Simulation summary

Q: What does r2SCAN+D4 give for AlSiSe (space group R-3m)?
A: The vdW-corrected r2SCAN phonon thermal conductivity κph in the direction of best heat conduction at room temperature is 41.5 W/m-K.

Task: estimate the HSE06 result for Mg2HgTe3 (space group Cc).
Answer: magnetic moment 0.00 μB/atom

Task: estimate the r2SCAN result for Al6C3N2 (space group R-3m) (temperature: 300, grain: 20).
Answer: lattice thermal conductivity along the most conductive direction at room temperature (BTE, r2SCAN) 25.17 W/m-K, isotopically pure average lattice thermal conductivity at room temperature (r2SCAN, BTE) 24.25 W/m-K, τ_4ph⁻¹/τ_tot⁻¹ for heat-carrying modes (r2SCAN-BTE, T = 300 K) 6.9 %, phonon mean free path at 50% cumulative lattice thermal conductivity at room temperature (BTE, r2SCAN) 36.3 nm, lattice thermal conductivity along the a axis at room temperature from the Boltzmann transport equation with r2SCAN 25.17 W/m-K and lattice contribution to the thermal conductivity along b at room temperature (Boltzmann transport, r2SCAN meta-GGA) 25.17 W/m-K

Task: estimate the HSE06 result for ZnPdF6 (space group R-3).
Answer: computed minimum direct band gap 3.87 eV

Task: estimate the HSE06 result for La2ZnO4 (space group P4_2/ncm).
Answer: cell volume per atom 14.1 A^3/atom

Q: What does strained cells' levels (r2SCAN, without spin-orbit coupling) give for PSe2 (space group P2_1)?
A: The deformation potential constant E1 for electrons is 1.6 eV.

Q: What does r2SCAN give for HoPdZn (space group P-62m)?
A: The ρ is 9.77 g/cm3, the signed distance to the hull of all other phases (positive above) is 13 meV/atom and the D(EF) is 0.68 per eV per atom.

Task: estimate the r2SCAN+rVV10 result for Tl2HgSnSe4 (space group I-42m).
Answer: bulk elastic modulus 31 GPa

Q: What does r2SCAN, averaged at 300 K, over all directions give for ullmannite-type BiIrSe?
A: The mean hole effective mass mh* is 0.41 m₀.

Task: estimate the r2SCAN result for BiZrO4 (space group P2/c).
Answer: cell volume per atom 13.7 A^3/atom

Q: What does r2SCAN give for the ordered In0.75Al0.25N(31-3) surface (space group Cm)?
A: The surface formation energy is 1.57 J/m^2.

When MgO (Fm-3m) is measured, the volume is 9.34 Å³/atom (diffraction).
Task: estimate the r2SCAN result for MgO.
Answer: cell volume per atom 9.3 A^3/atom

Task: estimate the r2SCAN result for the ErMgTl(21-31) surface (space group P-62m).
Answer: surface formation energy 1.13 J/m^2

Q: What does r2SCAN+rVV10 give for ordered AlTe0.75S0.25 (space group P6_3mc)?
A: The magnetic moment is 0.00 μB/atom.

Q: What does r2SCAN give for CdAsP (space group Pna21)?
A: The ρ is 4.78 g/cm3, the signed distance to the hull of all other phases (positive above) is 26 meV/atom and the atomization energy per atom is 2.59 eV/atom.

Q: What does PBEsol give for Pt6AuSb (space group Fm-3m)?
A: The room-temperature resistivity is 28.7 μΩ-cm.

Task: estimate the HSE06 result for Cd2OSe (space group I-42d) (carriers: holes).
Answer: smallest eigenvalue of the hole effective mass tensor (HSE06, spin-orbit interaction neglected) 0.51 m₀, hole mass mh (max. over directions, HSE06 w/o SOC) 4.03 m₀, assured HSE06 hole DOS effective mass without spin-orbit coupling 2.10 m₀, hole Fermi surface complexity factor (HSE06, no SOC) 2.7, assured hole complexity factor calculated with the HSE06 hybrid functional neglecting spin–orbit coupling 2.7 and min[EVB(k) − E_(VB−1)(k)] near the VBM (HSE06, SOC neglected) 0.27 eV

Task: estimate the HSE06 result for ordered MgSe0.2S0.8 (space group R-3m).
Answer: magnetic moment 0.00 μB/atom

Q: What does HSE06 give for rhombohedral PbNb2O6 (space group R3m)?
A: The formation enthalpy is -2.44 eV/atom.

Q: What does HSE06 give for chalcopyrite BeSnAs2 (space group I-42d)?
A: The computed E_gap is 1.34 eV.

Q: What does r2SCAN give for ZrNi4P2 (space group P4_2/mnm)?
A: The shear modulus G is 91 GPa and the Young's modulus is 238 GPa.

Q: What does r2SCAN give for Ca2Ni2Cu (space group Immm)?
A: The magnetic moment is 0.00 μB/atom.

Q: What does strained cells' levels (r2SCAN, without spin-orbit coupling) give for 4H-ZnS?
A: The deformation potential constant E1 for electrons is 6.6 eV.

Q: What does r2SCAN give for Y2Hf2N3 (space group R-3m)?
A: The magnetic moment is 0.00 μB/atom.